Computed values

Calculations on NaN3 (sodium azide) (space group R-3m) with DD-r2SCANH yield a calculated minimum direct energy gap of 8.330 eV.
Calculations on Ag8Al (space group I4/mmm) with GFN1-xTB (tight binding) yield a Hill-averaged shear modulus G_H of 18.95 GPa, a VRH-averaged elastic modulus E of 53.52 GPa, a C11 of 128.5 GPa, a C12 of 80.97 GPa, a C13 of 93.77 GPa and a C33 of 117.1 GPa.
Calculations on Cd4Hg2S3Se3 (space group P3m1) with SOGGA yield a heat of formation of -0.41 eV per atom.
Calculations on CdHgSeTe (space group R3m) (+3% (0001) biaxial strain) with DFT-PBEsol yield a calculated energy band gap of 0.00 eV.
Calculations on NiPdTi5V (space group Pmm2) (+4.5% (100) biaxial strain) with r2SCAN+SOC yield a DOS near E_F (about ±0.2 eV) of 1.098 states/eV per atom, a strain energy per atom of 44.38 meV/atom and a mean in-plane stress σ_∥ (positive = tensile) of 9.618 GPa.
With hybrid DFT (HSE06), we obtain for Cs2PdH4 (space group P42/mnm) a calculated energy band gap of 4.20 eV.
Calculations on La2O6SrTi (space group R-3) with DFT (LDA) (remark: doubtful) yield an average electron effective mass of 1.80 m₀.
With TPSSh, we obtain for stannite copper cadmium tin selenide (space group I-42m) (-1.2% (100) biaxial strain) a calculated minimum direct energy gap of 0.319 eV. In the lab, unstrained Cu2CdSnSe4 (I-42m) shows a band gap of 0.89 eV.